Simulation summary

Calculations on Hg$_{2}$ZnS$_{3}$ (No. 44) with Stillinger-Weber (force field) yield a bulk modulus B$_{0}$ of 70 GPa.

With DFT-PBEsol, we obtain for the neutral S vacancy ($\mathrm{V_{S}}$) in ordered PbS$_{0.5}$Se$_{0.5}$ (No. 166) (28-atom cell, chemical potentials of the pure elements) an E$_{form}$ of 2.11 eV.

With DFT-PBEsol, we obtain for the neutral Pd vacancy ($\mathrm{V_{Pd}}$) (12-fold site) in NaYPd$_{10}$ (No. 191) (36 atoms/cell) a DOS near E$_{F}$ (about ±0.4 eV) of 0.830 states/eV per atom.

With PBE0@PBE, we obtain for the (110) surface of BN (F-43m) (7.7 Å film) a computed VBM–CBM gap of 4.60 eV. In experiments on bulk BN (zincblende, F-43m), the band gap is 6.22 eV.

Calculations on SrCaPBr (No. 123) with DFT-PBEsol yield a computed VBM–CBM gap of 0.00 eV.

Calculations on the (11$\bar{2}$0) surface of SnSi$_{5}$ (No. 156) (slab thickness 8.0 Å, H-passivated) with PW91 yield a computed min. direct gap of 1.211 eV.

With DFT-PBE, we obtain for Na$_{2}$HF (No. 123) (remark: doubtful: it includes the strain energy of another functional's geometry) a formation energy referenced to the Fm$\bar{3}$m phases of NaF and NaH of 6.618 meV atom⁻¹.

With PET-OMat-S (machine-learned potential), we obtain for an As atom occupying a S lattice site ($\mathrm{As_{S}}$) in BaNa$_{2}$S$_{2}$ (No. 164) (1 of 12 replaced) a ΔE$_{sub}$ of 2.91 eV.